Calculated properties

formula & symmetry & theory & volume [Å³/atom] & measured \\
\hline
ScTaB$_3$ & Cmcm & DFT (r2SCAN) & 10.4 & - \\
SrSc6Bi3 & P4mm & DFT (r2SCAN) & 28.4 & - \\
Cr5B6 & Cmmm & DFT (PBEsol) & 7.9 & - \\
MnTiN2 & P4/mmm & DFT (r2SCAN) & 9.4 & - \\
NbN & P$\bar{6}$m2 & DFT (r2SCAN) & 10.7 & NbN (Fm-3m): volume 10.47 Å³/atom (diffraction) \\
ordered Mg$_{0.75}$Cd$_{0.125}$Zn$_{0.125}$O & P4/mmm & DFT (r2SCAN) & 10.0 & - \\
Ta$_2$Ni$_3$Zn & P6$_3$/mmc & DFT (r2SCAN) & 13.1 & - \\
V$_2$WCo & P4/mmm & DFT (r2SCAN) & 13.3 & - \\
WC-type TaC & P$\bar{6}$m2 & DFT (r2SCAN) & 11.6 & TaC (Fm-3m): volume 11.04 Å³/atom (diffraction) \\